Simulation summary

zinc-blende GeSi [#216], neutral Ge antisite on the Si site (GeSi), 32-atom cell by DFT-HSE06 => calculated width of the largest electronic gap close to EF 1.102 eV, calculated E_gap (HOMO-LUMO) 1.102 eV [experimental value: Si0.5Ge0.5 (alloy, amorphous): optical gap 1.43 eV (film, hydrogenated a-Si,Ge:H, about 50 at.% Ge, magnetron sputtered, Tauc plot)]
AlGaSb₂ [#156], neutral Al antisite on the Ga site (AlGa), 36-atom cell by B3LYP => calculated width of the largest electronic gap close to EF 1.458 eV, calculated E_gap (HOMO-LUMO) 1.458 eV
CuAu-ordered AlGaN₂ [#115] by HSE06@PBE => calculated width of the largest electronic gap close to EF 3.951 eV, calculated E_gap (HOMO-LUMO) 3.951 eV
Ge3Si3N8 [Pm], Al substituting for Ge (site 3 of 3), 16.7% Al by HSE03 => calculated width of the largest electronic gap close to EF 3.732 eV, calculated E_gap (HOMO-LUMO) 0.000 eV, maximum local spin moment 0.258 Bohr magnetons
HfO₄Si [#216] by DFT (LDA) => calculated width of the largest electronic gap close to EF 4.721 eV, calculated E_gap (HOMO-LUMO) 4.721 eV [experimental value: HfO4Si (amorphous): band gap 6.0 eV]
CdZnSSe [P3m1], Br substituting for S (next to 4 Zn), 25% Br by DFT-PBE (remark: doubtful: the k-mesh, or the interpolation on it, may be too coarse) => calculated width of the largest electronic gap close to EF 0.239 eV [experimental value: Cd0.5Zn0.5S0.5Se0.5 (wurtzite, P63mc): band gap 2.43 eV (film, 300 K, optical transmission)]
GeO₈Si₃ [#65], neutral O vacancy (VO) (site 3 of 3), 24-atom cell by DFT-HSE06 => calculated width of the largest electronic gap close to EF 4.888 eV, calculated E_gap (HOMO-LUMO) 4.888 eV
Ga3Al5P8 [P3m1], O substituting for P (next to 2 Al and 2 Ga), 1 in 16 by HSE03 => calculated width of the largest electronic gap close to EF 0.568 eV, calculated E_gap (HOMO-LUMO) 0.000 eV